compound	symmetry	system	functional	remark	result	measured
KBa2NbS4F2	P-1	-	r2SCAN+rVV10 with independent particles and HSE06's gap, where absorption reaches 1 per μm	by direct transitions alone, 0.24 eV above the indirect gap	threshold energy hν for an absorption coefficient of 1 per micron 3.44 eV	-
LuZr3Ni2	Cmmm, orthorhombic	-	DFT-r2SCAN	-	magnetic moment 0.1 μ_B/atom	-
GeWO4	C2/c, monoclinic	-	r2SCAN+D4	-	E_f -2.0 eV/atom	-
Zr2Cd	I4/mmm, tetragonal	-	DFT-PBEsol	-	calculated band gap 0.0 eV	-
Li7Ge2VO10	Cm, monoclinic	-	DFT-r2SCAN	-	ε_elec from r2SCAN 2.96	-
Heusler ScPt2Al	-	-	DFT-r2SCAN	-	volume per atom 16 Å³ per atom	-
K3HS	R-3c, rhombohedral	-	DFT-r2SCAN	-	volumetric mass density 1.87 g/cm3; formation energy with respect to competing phases 51 meV atom⁻¹; cohesion energy 2.39 eV/atom	-
boron oxide-II	-	-	r2SCAN, of the electrons alone, at long wavelengths	-	optical anisotropy Δn 0.030; optical refractive index 1.703	B2O3 (amorphous): refractive index = 1.4534 (at 589 nm, 298 K, glass quenched from equilibrium at 583.5 K); B2O3 (hexagonal, P3121): size of the birefringence = 0.033
K3NaAu2As2	P21/m, monoclinic	-	DFT-r2SCAN	-	ε∞ 7.58	-
SrLaBr5	P21/m, monoclinic	-	r2SCAN+rVV10	-	volume per atom 34 Å³ per atom	-
CsPbF3 (cesium lead fluoride)	Amm2, orthorhombic	-	r2SCAN+rVV10	-	E_f -2.7 eV/atom	-
NaAs3F10	P63, hexagonal	-	r2SCAN, of the electrons alone, at long wavelengths	-	optical refractive index 1.496; optical anisotropy Δn 0.092	-
PtCuBe2	P4/mmm, tetragonal	-	r2SCAN+rVV10	-	signed spin polarisation of the current (majority +, minority −) 0.0 %; vF (rms) 8.64 10⁵ m/s; smallest principal plasma frequency 6.26 eV; product of bulk resistivity and electron mean free path 11.1 10⁻¹⁶ Ω m²; ρ × λ (best axis) 9.5 10⁻¹⁶ Ω m²; ρλ along the worst axis 12.1 10⁻¹⁶ Ω m²	-
YSn3As4	P4/mmm, tetragonal	-	DFT-r2SCAN	-	volume per atom 24 Å³ per atom	-
CsTa(BO3)2	R-3m, rhombohedral	temperature: 300	DFT-r2SCAN	-	four-phonon (4ph) share of scattering among the phonons responsible for heat transport at 300 K from the Peierls–Boltzmann equation in r2SCAN 40 %; phonon mean free path at 50% cumulative lattice thermal conductivity at 300 K (BTE, r2SCAN) 2.3 nm	-
CsSn5	P6/mmm	-	DFT-PBEsol	-	volume per atom 32 Å³ per atom	-
HfCu2P2	P-3m1, trigonal	-	DFT-r2SCAN	-	volumetric mass density 8.05 g/cm3; formation energy with respect to competing phases -65 meV atom⁻¹; cohesion energy 4.92 eV/atom; D(EF) 0.10 per eV per atom	-
SrAlSi	P63/mmc, hexagonal	-	DFT-PBEsol	-	magnetic moment 0.0 μ_B/atom	-
Ca2GaAlSi2	P-6m2, hexagonal	-	isotropic Eliashberg theory in PBEsol	-	isotropic Migdal–Eliashberg critical temperature 2.0 K	-
Ca3Cu2S2F4	I4/mmm	-	the Wannier-Mott model (on r2SCAN's masses and permittivity)	-	exciton binding energy in the hydrogenic Wannier model 0.261 eV; Wannier-Mott exciton radius 6.5 Å	-
WB (tungsten monoboride)	Pnma, orthorhombic	-	DFT-r2SCAN	-	volume per atom 10 Å³ per atom	WB (I41/amd): volume = 10.27 Å³/atom (diffraction)
BeSnF4	P21/m, monoclinic	-	a symmetry test for piezoelectricity	-	absolute value of the piezoelectric charge constant d33 along the c axis 0.0 pC/N; maximum thickness-extensional electromechanical coupling k_t² 0.0 %; d33,max 0.0 pC/N; maximum longitudinal piezoelectric stress coefficient 0.00 C/m2; highest e31,f of a substrate-clamped film 0.00 C/m2; g33,max 0 mV m/N	-
TlCdAsTe3	P3m1, trigonal	-	DFT-r2SCAN	-	magnetic moment 0.0 μ_B/atom	-
TiGe2TeF6	P1	no spin	r2SCAN+D4	-	E_f -2.4 eV/atom	-